Calculated properties

CuF2 (Pbca), ε_[100] = -0.5%, uniaxial by rVV10 → largest on-site spin moment 0.642 Bohr magnetons, strain energy per atom 0.084 meV atom⁻¹, uniaxial normal stress (compression negative) -0.336 GPa [experiment: unstrained CuF2 (monoclinic distorted rutile, P21/c): ordered moment = 0.75 μB (for Cu, neutron powder diffraction)]
RbK2MnF5 (P4/mbm) by r2SCAN → largest on-site spin moment 4.520 Bohr magnetons
BaSrLaRuO6 (R3), -1.5% biaxial strain in the (0001) plane by HSE06@PBE → largest on-site spin moment 2.007 Bohr magnetons
VS2, 2D sheet by RPBE → largest on-site spin moment 0.860 Bohr magnetons
VSe (Cmcm), at 2 GPa by PBEsol → largest on-site spin moment 2.030 Bohr magnetons
Sr5Fe2WO10 (I4/mmm) by PBE+U → largest on-site spin moment 4.120 Bohr magnetons
Li5Cr2Ni5O12 (C2) by PBE+U → largest on-site spin moment 2.240 Bohr magnetons
CsScCoF6 (Imma) by PBE+U → largest on-site spin moment 2.790 Bohr magnetons